According to vdW-DF-cx, nickel sulfate in No. 63 has a lattice parameter along the a axis of 5.180 Å, a unit-cell parameter b of 7.814 Å and a c-axis length of 6.232 Å. When it is measured, a = 5.155, b = 7.842, c = 6.338 Å (diffraction, on the paper's own axes).

At the revTPSS level, K2CuGa3Se6 in C2/c shows a lattice parameter along the a axis of 11.075 Å, a unit-cell parameter b of 11.094 Å, a c-axis length of 20.949 Å and an angle between the a and c axes of 97.65 °.

At the optB86b-vdW level, potassium metasilicate in No. 14 shows a lattice parameter along the a axis of 6.264 Å, a unit-cell parameter b of 12.746 Å, a c-axis length of 15.732 Å and an angle between the a and c axes of 107.46 °.

According to revPBE, Cs₂HgSn₃S₈ in No. 19 (remark: it relaxed far from the starting structure) has a lattice parameter along the a axis of 8.053 Å, a unit-cell parameter b of 14.598 Å and a c-axis length of 18.660 Å. Experimentally, it has a = 7.667, b = 12.341, c = 17.901 Å (293 K, diffraction, on the paper's own axes).

At the r²SCAN+U level, cobalt orthosilicate in No. 62 shows a lattice parameter along the a axis of 10.268 Å, a unit-cell parameter b of 6.014 Å and a c-axis length of 4.798 Å. Measurements on it find a = 10.287, b = 5.989, c = 4.778 Å (55 K, diffraction, on the paper's own axes).

At the HSE06 hybrid DFT level, KAg₁₁V₄O₁₆ in No. 61 shows a lattice parameter along the a axis of 10.443 Å, a unit-cell parameter b of 17.241 Å and a c-axis length of 10.744 Å.

At the DFT-LDA level, praseodymium calcium oxyborate in No. 8 shows a lattice parameter along the a axis of 8.020 Å, a unit-cell parameter b of 15.725 Å, a c-axis length of 3.554 Å and an angle between the a and c axes of 101.26 °. In the lab, it shows a = 8.135, b = 16.067, c = 3.602 Å (295 K, powder XRD, on the paper's own axes).

At the DFT (PBE) level, cuprostibite (dicopper antimonide) shows a lattice parameter along the a axis of 4.031 Å and a c-axis length of 6.161 Å. Measurements on it find a = 4 Å (tP6).

At the DFT (PBE) level, Cs₃Cu₂I₅ in No. 62 shows a lattice parameter along the a axis of 10.477 Å, a unit-cell parameter b of 11.864 Å and a c-axis length of 14.738 Å. In the lab, it shows a = 10.147, b = 11.675, c = 14.386 Å (diffraction, on the paper's own axes).

At the r2SCAN meta-GGA level, barium zinc pyrophosphate in No. 2 shows a lattice parameter along the a axis of 5.311 Å, a unit-cell parameter b of 7.357 Å, a c-axis length of 7.595 Å, a lattice angle α of 102.57 °, an angle between the a and c axes of 92.50 ° and a unit cell angle ∠(a, b) of 94.11 °.

At the DFT (PBE) level, LiSrBO₃ in No. 14 shows a lattice parameter along the a axis of 6.659 Å, a unit-cell parameter b of 6.691 Å, a c-axis length of 7.872 Å and an angle between the a and c axes of 123.83 °. Measurements on LiSrBO3 (P21/c) find a = 6.476, b = 6.684 Å (diffraction, on the paper's own axes).

According to PBE0, lithium nickel phosphate in No. 62 has a lattice parameter along the a axis of 10.049 Å, a unit-cell parameter b of 5.858 Å and a c-axis length of 4.675 Å. In the lab, LiNiPO4 (Pnma) shows a = 10.032, b = 5.852, c = 4.678 Å (olivine, powder XRD, on the paper's own axes).

At the DFT (PBE) level, cubic Laves phase ScCo₂ shows a lattice parameter along the a axis of 6.897 Å. Measurements on it find a = 6.921 Å (C15 Cu2Mg type).

At the rev-vdW-DF2 level, rutile CrO2 in P42/mnm shows a lattice parameter along the a axis of 4.418 Å and a c-axis length of 2.910 Å. In experiments on CrO2 (P42/mnm), a = 4.419, c = 2.915 Å.

At the BEEF-vdW level, barium manganese fluoride in No. 36 shows a lattice parameter along the a axis of 4.310 Å, a unit-cell parameter b of 15.558 Å and a c-axis length of 6.109 Å. Measurements on it find a = 4.22, b = 15.1, c = 6 Å (255 K, diffraction, on the paper's own axes).

At the revPBE+D3 level, CsPbI₂Br in No. 62 shows a lattice parameter along the a axis of 8.923 Å, a unit-cell parameter b of 11.679 Å and a c-axis length of 8.732 Å.

At the r²SCAN-L level, neodymium tetraboride in No. 127 shows a lattice parameter along the a axis of 7.236 Å and a c-axis length of 4.119 Å. Experiment gives it a = 7.219, c = 4.102 Å (tetragonal).

According to DFT (PBE), potassium tetrasilicate in No. 176 has a lattice parameter along the a axis of 6.702 Å and a c-axis length of 9.631 Å. When it is measured, a = 6.612, c = 9.51 Å (diffraction).

At the DFT (PBE) level, skutterudite LaOs₄Sb₁₂ shows a lattice parameter along the a axis of 9.427 Å. In the lab, it shows a = 9.303 Å (X-ray diffraction).

At the revPBE level, dicalcium nitride in No. 166 shows a lattice parameter along the a axis of 3.638 Å and a c-axis length of 19.470 Å. Experimentally, it has a = 3.638 Å (anti-CdCl2 type).

According to HSE06 hybrid DFT, Ta₅Ge₃ in No. 140 has a lattice parameter along the a axis of 6.617 Å and a c-axis length of 12.023 Å. When it is measured, a = 6.599, c = 12.01 Å (α).

According to optB86b-vdW, strontium in No. 225 has a lattice parameter along the a axis of 5.930 Å. When it is measured, a = 6.084 Å (ccp, 298 K).

At the r2SCAN meta-GGA level, rhombohedral perovskite praseodymium aluminate shows a lattice parameter along the a axis of 5.353 Å and a c-axis length of 12.996 Å. Measurements on it find a = 5.334, c = 12.97 Å.

According to vdW-DF2, orthorhombic perovskite sodium magnesium fluoride has a lattice parameter along the a axis of 5.579 Å, a unit-cell parameter b of 7.774 Å and a c-axis length of 5.418 Å. As measured, NaMgF3 (Pnma) has a = 5.482, b = 7.644, c = 5.338 Å (150 K, diffraction, on the paper's own axes).